DFT results

rock-salt InN (001) [Fm-3m], 9.3 Å thick film
functional: LDA
N(E) within ~0.2 eV of E<sub>F</sub>: 0.192 states/eV per atom

corundum-type In<sub>2</sub>O<sub>3</sub> (0001) [R-3c], 12.1 Å thick film
functional: GGA-PBEsol
calculated minimum direct band gap: 1.261 eV
experimental value: bulk In2O3 (cubic, Ia-3): band gap 2.8 eV (direct)

gamma-TiAl (101) [P4/mmm], 4.6 Å thick film
functional: LDA
work function Φ: 4.53 eV

monoclinic ordered InAs<sub>0.8</sub>Sb<sub>0.2</sub> [Cm]
functional: PET-MAD-S 1.6+D3(BJ) (machine-learned potential)
formation energy from the elements: -0.32 eV atom⁻¹

rhombohedral GeBi<sub>2</sub>Te<sub>4</sub> [R3m]
functional: LDA
atomic volume: 31.0 Å³/atom
experimental value: GeBi2Te4 (R-3m): volume 29.61 Å³/atom (diffraction)

rhombohedral CaGa<sub>2</sub>As<sub>2</sub> (11-20) [R-3m], 8.1 Å thick film
functional: HSE
calculated minimum direct band gap: 0.740 eV

KSn2AsBr2 [P-6m2]
functional: GGA-PBEsol
formation energy from the elements: -0.78 eV atom⁻¹

rhombohedral NiSnAs<sub>2</sub> (11-20) [R3m], 6.0 Å thick film
functional: GGA-PBE
electron affinity χ: 4.46 eV